SnPtSe4, 2D sheet by HSE06@PBE => calculated band gap Eg 1.49 eV
Nb4S3Se5 (P3m1, No. 156), (0001) biaxial strain, ε = -3% by GFN1-xTB (tight binding) => atomic volume 16.0 Å3/atom
FeNi2O3 (P-3m1, No. 164), (10-10) biaxial strain, ε = +1.6% by PBE+U (remark: not the ground state) => calculated band gap Eg 1.27 eV
Mo6NiS8 (R-3, No. 148) by SevenNet-l3i5 (machine-learned potential) => enthalpy of formation -0.61 eV per atom
WMoS2Se2, sheet, +3.2% uniaxial strain along a shortest lattice vector by PBE => electron affinity χ 4.14 eV
Ti2P2As3I3 (Cm, No. 8) by rVV10 (remark: doubtful: it includes the strain energy of another functional's geometry) => enthalpy of formation -0.36 eV per atom
Hg5STe4 (I4/mmm) by PET-OMat-S (machine-learned potential) => enthalpy of formation 0.02 eV per atom
Mn3Se2 (P4mm, No. 99) by PBEsol => atomic volume 15.1 Å3/atom
zinc-blende BP (F-43m, No. 216) by LDA => atomic volume 11.4 Å3/atom; vs experiment: volume = 11.77 Å³/atom (diffraction)
SrAu2Se4 (I4_1/a, No. 88) by PBEsol (remark: doubtful: it includes the strain energy of another functional's geometry) => enthalpy of formation -0.61 eV per atom
HfZrN2 (P-6m2, No. 187), +0.8% [1-100] uniaxial strain by PBEsol => ⟨ε⊥⟩ -0.172 %
Zn4TeSSe2 (P3m1), +2% biaxial strain in the (0001) plane, other dimensions held by Stillinger-Weber (force field) => strain energy per atom 12.71 meV atom⁻¹, half-trace of the in-plane stress tensor (compression negative) 4.042 GPa
Sc2YN3 (I4/mmm) by SevenNet-l3i5 (machine-learned potential) => atomic volume 12.7 Å3/atom
Sn4SeTe3 (P4/mmm, No. 123), (001) biaxial strain, ε = -3% by PET-OMat-S (machine-learned potential) => strain energy per atom 21.39 meV atom⁻¹, half-trace of the in-plane stress tensor (compression negative) -3.977 GPa
D022 Ni3Ta (I4/mmm) by EAM (force field) => atomic volume 11.9 Å3/atom; vs experiment: volume = 12.26 Å³/atom (diffraction)
SnGeSiN4 (Pm), +1.8% shear strain between [010] and [001] by PET-OMat-S (machine-learned potential) => strain energy per atom 0.473 meV atom⁻¹, τ 0.730 GPa
NbTaAl6 (C2/m, No. 12) by PBEsol => density of states N(E) averaged over approximately EF ± 0.2 eV 0.135 states/eV per atom
SnPb2CGe2 (P3m1, No. 156) by rev-vdW-DF2 => atomic volume 25.3 Å3/atom
Ta12Pt2AgAl (P2/m, No. 10), constrained to the Mo12Pt2AgAl lattice by PBE => density of states N(E) averaged over approximately EF ± 0.4 eV 0.847 states/eV per atom
Mg2SnSiO6 (R3, No. 146) by r2SCAN (remark: doubtful) => hole eff. mass (directional harmonic avg.) 2.094 m0
TaWTe4 (P-6m2, No. 187) by LDA => atomic volume 24.5 Å3/atom
MgCd2ZnTe4 (I-4, No. 82) by PBE => elastic-constant Debye temperature TD 176.5 K
SiGe (P2_1/m, No. 11), (001) biaxial strain, ε = -1% by PBEsol => lowest q = 0 optical phonon frequency ν_opt (minus sign if imaginary) 75.96 cm-1
FeNi3B3 (Cc, No. 9), (001) biaxial strain, ε = +0.8% by SevenNet-l3i5 (machine-learned potential) => strain energy per atom 1.350 meV atom⁻¹, half-trace of the in-plane stress tensor (compression negative) 3.089 GPa
NaBiTi2O6 (C2/m, No. 12), (100) biaxial strain, ε = +1% by PBE => atomic volume 15.9 Å3/atom
Hf2TiMoSi4 (Pmmm, No. 47), at a pressure of 12 GPa by WC => density of states N(E) averaged over approximately EF ± 0.2 eV 0.597 states/eV per atom
ZnCuRh4O8 (F-43m), -3.6% biaxial strain in the (111) plane by MS2 => density of states N(E) averaged over approximately EF ± 0.4 eV 0.381 states/eV per atom
ZrSi4C5 (I-4, No. 82) by HSE06@PBE => calculated band gap Eg 2.56 eV
zinc-blende ZnSe (F-43m), +2.4% uniaxial strain along [110], other dimensions held by PBEsol => me* 0.09 m0; vs experiment: unstrained ZnSe (zincblende, F-43m): electron mass = 0.17 m_e (300 K, density-of-states)
SiPb (Pm-3m, No. 221) by PBEsol => density ρ 8.556 g/cm^3, average nearest-neighbor distance 3.095 Å, lattice parameter a 3.574 Å, shortest Pb nearest-neighbor distance 3.095 Å
Sr2CoVO6 (P4/mmm, No. 123), at a pressure of 4 GPa by MACE-MPA-0 (machine-learned potential) => atomic volume 11.5 Å3/atom
CaCoSn2O6 (C2/c, No. 15) by r2SCAN => highest spin moment of any atom 2.690 μ_B